Formula; Symmetry; Case; Functional; Remark; Result; observed
Zr6CuSb2; P-62m; indium incorporated on the antimony sublattice, x_In = 16.7%; r²SCAN; -; density of states within about 0.4 eV of the Fermi energy 0.848 states/eV per atom; -
In2TeSe; P2/m; -; DFT-LDA; doubtful: it includes the strain energy of another functional's geometry; ΔE_mix vs. R-3m InTe and R-3m InSe 9.382 meV per atom; -
Ti4GaGe7; C2; -; r²SCAN; -; density of states within about 0.4 eV of the Fermi energy 0.273 states/eV per atom; -
CdAs2; I4122; lithium incorporated on the cadmium sublattice, substitution level 1/8; LAK; -; "computed widest gap in the density of states around EF 1.128 eV; computed energy of the lowest unoccupied state relative to the highest occupied state 0.000 eV"; undoped CdAs2 (I4122): band gap = 0.99 eV (300 K, optical absorption)
La2Os4GaCu3C2; I4mm; -; GGA-PBEsol; -; computed E_gap 0.0 eV; -
Ta4Ru3Al; P4/mmm; -; GGA-PBEsol; -; computed E_gap 0.0 eV; -
HfCo4Ag; F-43m; neutral interstitial nitrogen atom, 24-site supercell, all Δμ = 0 relative to the elemental phases; HSE; doubtful: it includes the strain energy of another functional's geometry; E_f 1.2 eV; -
Sc4Ga3Ge; Pmm2; Sn substituting for Ga (site 1 of 3), 1 in 12; rev-vdW-DF2; -; density of states within about 0.4 eV of the Fermi energy 0.727 states/eV per atom; -
RuNiSi; -; (001) film, about 10 Å thick (on the ordered crystal's own axes), with Pd for the outermost Ni; r²SCAN; -; density of states within about 0.2 eV of the Fermi energy 0.801 states/eV per atom; -
(101) Ag9Cu surface; P4/m; d_slab = 13.5 Å; PET-OMAD-S (machine-learned potential); -; γ_surf 1.3 J/m²; -
Ca2Pt3CuAl4; C222; nickel incorporated on the aluminum sublattice (site 1 of 3), substitution level 1/12; GGA-PBEsol; -; density of states within about 0.4 eV of the Fermi energy 0.508 states/eV per atom; -
Na2TlInS4; P2/m; mercury incorporated on the thallium sublattice, substitution level 1/4; WC; -; "computed widest gap in the density of states around EF 0.485 eV; computed energy of the lowest unoccupied state relative to the highest occupied state 0.000 eV"; -